Compound, Symmetry, Method, Cell volume per atom [Å^3/atom], experimental value
CrPd₄CuGa₂, P4/mmm, DFT-r2SCAN, 14, -
Sr8CoFe7O24, Pm-3m, r2SCAN+U, 11, -
Ho₂Ni₂Sn, P4/mbm, DFT-r2SCAN, 19, -
V10Co, C2/m, DFT-r2SCAN, 13, -
La₂FeZnC, P4/mmm, DFT-r2SCAN, 22, -
BiPtTe, Pmn2₁, r2SCAN+rVV10, 26, -
CuHgMn2O6, C2/m, r2SCAN+U, 14, -
CeTiV2O6, P1, r2SCAN+U, 12, -
Sr₃Sn₂, P4/mbm, DFT-r2SCAN, 37, -
Y2MgRhO6, R3, DFT-r2SCAN, 12, -
Hf₃FeRh₂, P4/mmm, DFT-r2SCAN, 17, -
Eu₂Os₃B₅, C2, DFT-r2SCAN, 14, volume 14.34 Å³/atom (diffraction)
K₂ReO₄, C2/m, DFT-r2SCAN, 18, -
La₂BiAs₃, Imm2, r2SCAN+rVV10, 29, -
Sr₂Pd₄CuP₃, P-4m2, DFT-r2SCAN, 18, -
Sr2BiPoO6, P21/c, DFT-r2SCAN, 16, -